Simulation summary

When trigonal SeTe2Zn3 [P3m1] (biaxial ε∥ = +2%, (0001) plane) is calculated with r²SCAN+rVV10, the calculated lowest direct bandgap is 1.148 eV.
In experiments on unstrained O2Si (P42/mnm), the optical gap is 8.75 eV (single crystal, 290 K, optical absorption threshold). When β-quartz O2Si (+1% axial strain along [0001] at fixed cross-section) is calculated with r2SCAN, the calculated lowest direct bandgap is 6.416 eV.
When WMoSe2Te2 [P3m1] (+1.6% uniaxial strain along [1-100]) is calculated with rev-vdW-DF2 (remark: doubtful: the gap is so narrow that the bands may be crossed or inverted), the calculated lowest direct bandgap is 0.562 eV.
Experimentally, Te (P3121) has a band gap of 0.33 eV. We ran HSE06@PBE on trigonal Te and found that its calculated lowest direct bandgap is 0.557 eV.